hohmannite (Fe2O(SO4)2·8H2O) (P-1): calculated and measured properties

Density: calculated: r²SCAN+U+rVV10 2.35 g/cm³ | measured: 2.2 g/cm³ (hohmannite)
Volume: calculated: r²SCAN+U+rVV10 8.87 Å³/atom | measured: 9.30 Å³/atom (diffraction)